Simulation summary

Crystal & Space group & Theory & Remark & Atomic volume [Å³/atom] & measured \\
\hline
FeMn$_3$B$_2$C$_2$ & No. 6 & MACE-MPA-0 (machine-learned potential) & doubtful: it relaxed to a cell whose proportions differ from the given one's by over 8% & 7.4 & - \\
ZnLiNaO$_2$ & No. 156 & PBEsol & - & 10.8 & - \\
Co$_{10}$RhIr$_5$ & No. 21 & PET-OMat-S (machine-learned potential) & - & 12.2 & - \\
K$_3$NaAg$_2$SbBi & No. 6 & r2SCAN & - & 33.0 & - \\
Sn$_2$CuCo & No. 164 & PET-OMat-S (machine-learned potential) & - & 18.1 & - \\
Cs2TaBr2Cl2I2 & Fmmm & HSE12s & - & 38.9 & - \\
TlBeCl$_3$ & No. 12 & HSE06 & - & 27.3 & - \\
B$_3$PN$_2$ & No. 63 & rev-vdW-DF2 & - & 11.0 & - \\
chalcopyrite GaAgTe$_2$ & - & HSE06 & - & 30.9 & volume = 29.51 Å³/atom (diffraction) \\
SrGaP & Pnma & PBEsol & - & 23.5 & - \\
SnHf$_2$S$_2$Se$_4$ & No. 8 & rev-vdW-DF2 & - & 24.3 & - \\
Zr2Ru3PdSi3 & Amm2 & r2SCAN+D3(BJ) & - & 15.0 & - \\